Computed values

We ran TM on Zn5S4Te (I-4m2, no. 119) (remark: doubtful: the cell isn't fully relaxed) and found that its volume is 20.9 Å³/atom.
When Sn2PtS3Se3 (P3m1) (at 2 GPa) is calculated with sX-LDA, the volume is 20.8 Å³/atom.
When Ba2SH2 (I4/mmm) is calculated with N12, the volume is 22.1 Å³/atom.
We ran rev-vdW-DF2 on Hf2N (Pnnm, no. 58) and found that its volume is 15.2 Å³/atom.
We ran rVV10 on AuSeCl (P-1) and found that its volume is 27.2 Å³/atom.
When ZrHfO4 (Cmmm, no. 65) is calculated with DFT-r2SCAN, the volume is 12.6 Å³/atom.
We ran PET-MAD-S 1.6 (machine-learned potential) on BaAg2SiS2Te2 (C2) and found that its volume is 27.7 Å³/atom.
When Zn3Cd2SSe4 (R3m, no. 160) (-4.5% biaxial strain in the (11-20) plane) is calculated with r2SCAN+rVV10, the volume is 23.0 Å³/atom.
Experimentally, SiS2 (Ibam) has a volume of 24.65 Å³/atom (diffraction). We ran optB88-vdW on orthorhombic SiS2 (Ibam) and found that its volume is 24.4 Å³/atom.
When Li2RbCsI4 (Imm2, no. 44) (+1% biaxial strain in the (100) plane) is calculated with rSCAN, the volume is 42.3 Å³/atom.
We ran DFT-r2SCAN on Zn3Si5 (R-3m, no. 166) and found that its volume is 15.9 Å³/atom.
When B3As2Sb (Imm2, no. 44) (+1.5% uniaxial strain along [010]) is calculated with DFT-r2SCAN, the volume is 15.3 Å³/atom.
When AlIn3PAs3 (Pmm2, no. 25) (at 1 GPa) is calculated with r2SCAN+SOC, the volume is 25.8 Å³/atom.
We ran DFT-r2SCAN on Cu3Pt4 (R3, no. 146) and found that its volume is 13.8 Å³/atom.
We ran r2SCAN+D3(BJ)-ATM+SOC on BiCa4Te2Br (I4/mmm, no. 139) (at 1.5 GPa) and found that its volume is 30.5 Å³/atom.
We ran DFT-PBEsol on RbCdBiI6 (P312) (at 4.5 GPa) and found that its volume is 36.9 Å³/atom.